First-principles data

Calculations on NbAlO₄ [I-4m2] with r²SCAN (remark: without LO-TO splitting) yield a highest phonon wavenumber at q = 0 (without LO–TO splitting) of 711 1/cm.
Calculations on SnAlSrH [P3m1] with DFT-LDA (remark: without LO-TO splitting) yield a highest phonon wavenumber at q = 0 (without LO–TO splitting) of 1280 1/cm.
Calculations on CdPtNbLi [F-43m] with DFT-LDA yield a single-crystal elastic constant C44 of 110.4 GPa, a ν_VRH of 0.313, a longitudinal sound speed in the polycrystalline material of 4.986 km s⁻¹, a polycrystalline transverse sound velocity of 2.601 km s⁻¹ and a Debye characteristic temperature from elastic data of 349.4 K.
As measured, LaNbO4 (monoclinic fergusonite, C2/c) has a band gap of 4.35 eV (powder, UV-vis diffuse reflectance). Calculations on LaNbO4 [Cmc21] with r²SCAN yield a computed bandgap of 3.43 eV.